DFT results

## C₁₈H₁₅NO₂ (P2₁), at 1.5 GPa
r2SCAN+D3(BJ) results
conduction-band effective mass: 2.08 m_e

## AlIrNbLi (P4₂22)
SevenNet-0 (machine-learned potential) results
E_f: -0.36 eV/atom

## Co3Pt2 (P-3m1), on the lattice of Co3Ni2
BEEF-vdW results
DOS near EF (about ±0.2 eV): 0.793 states/eV per atom
spin polarisation of the electronic states near the Fermi level: -23.60 %
highest spin magnetic moment among all atomic sites: 1.638 μB

## BiInNa₂I₆ (R3)
PET-OMat-S (machine-learned potential) results
E_f: -0.91 eV/atom

## Sn₄Ag₃LiBa₂ (P4̄m2)
PET-OMat-S (machine-learned potential) results
atomic volume: 27.6 Å3/atom

## MnLaSb₂ (P4/nmm)
PET-OMat-S (machine-learned potential) results
bulk modulus B0: 47 GPa

## Al₃Zn₂NiY₃ (P6̄2m)
vdW-DF3-opt1 results
DOS near EF (about ±0.2 eV): 0.704 states/eV per atom

## RhFe₄Cr (F4̄3m), +2.25% biaxial strain in the (001) plane
r2SCAN meta-GGA results
remark: doubtful
atomic volume: 13.3 Å3/atom

## Li₄CaSb₂ (R3̄m)
SevenNet-0 (machine-learned potential) results
Voigt–Reuss–Hill shear modulus: 17.57 GPa
Hill-averaged Young's modulus: 44.84 GPa
Hill-averaged Poisson ratio: 0.276
isotropic aggregate VP: 4.112 km/s
polycrystalline shear wave velocity: 2.286 km/s
θD from the mean sound velocity: 270.6 K

## Al₃PtTi₂ (Cmmm)
EAM (force field) results
remark: doubtful: it relaxed to a cell whose proportions differ from the given one's by over 8%
lowest zone-center optical phonon frequency (negative if imaginary): 81.86 1/cm

## AlGa₂InAs₄ (Pm), +1.5% uniaxial strain along [100]
DFT (PBEsol) results
atomic volume: 24.4 Å3/atom

## C₈H₂₀Cu₂I₂N₄S₄ (P1̄), at 2 GPa
DFT-LDA results
remark: doubtful
hole effective mass (harmonic mean over directions): 4.677 m_e

## Zr2TiTe6 (C2/m)
vdW-DF2 results
remark: doubtful: it includes the strain energy of another functional's geometry
E_f: -0.69 eV/atom

## InAlGa₄N₆ (Cmmm), -1.6% uniaxial strain along [001]
GFN1-xTB (tight binding) results
strain energy Es: 1.980 meV per atom
σ (uniaxial, tension positive): -3.540 GPa

## PtTiSi₂ (Pmmm), -3% uniaxial strain along [010]
r2SCAN meta-GGA results
lattice parameter a: 3.554 Å
lattice constant b: 3.688 Å
lattice parameter c: 4.322 Å
calculated density: 8.766 g/cm3
mean NN distance: 2.561 Å
shortest bond length from Ti to its first coordination sphere: 2.561 Å

## Mo₈Ni₂Ta (C2/m)
r2SCAN meta-GGA results
DOS near EF (about ±0.4 eV): 0.930 states/eV per atom

## okayamalite (Ca₂B₂SiO₇), -1% uniaxial strain along [100]
DFT (PBEsol) results
remark: doubtful
hole effective mass (harmonic mean over directions): 4.442 m_e

## MgCo2F6 (P-31m)
DFT-LDA results
E_f: -2.60 eV/atom

## HfPbSe₃ (Amm2)
PET-MAD-S 1.6 (machine-learned potential) results
E_f: -1.01 eV/atom

## BiTl2FeO6 (P1), spins parallel
AM05 results
magnetic moment: 0.50 μ_B/atom

## GaFeY (P4/nmm), +1% biaxial strain in the (110) plane
DFT (PBEsol) results
atomic volume: 18.6 Å3/atom

## Heusler FeCo₂Si, +3.6% shear strain between [001] and [110]
DFT (PBEsol) results
magnetic moment: 1.30 μ_B/atom
experiment: unstrained FeCo2Si (Fm-3m): saturation moment per atom 1.468 μB

## AlPdZrLi (P4/nmm)
r2SCAN meta-GGA results
DOS near EF (about ±0.4 eV): 0.349 states/eV per atom
configurational energy (F4̄3m ordering taken as zero): 189.1 meV per atom

## InPt₂Zr (P4/mmm)
HSE06 hybrid DFT results
remark: doubtful: it includes the strain energy of another functional's geometry
configurational energy (Fm3̄m ordering taken as zero): 175.7 meV per atom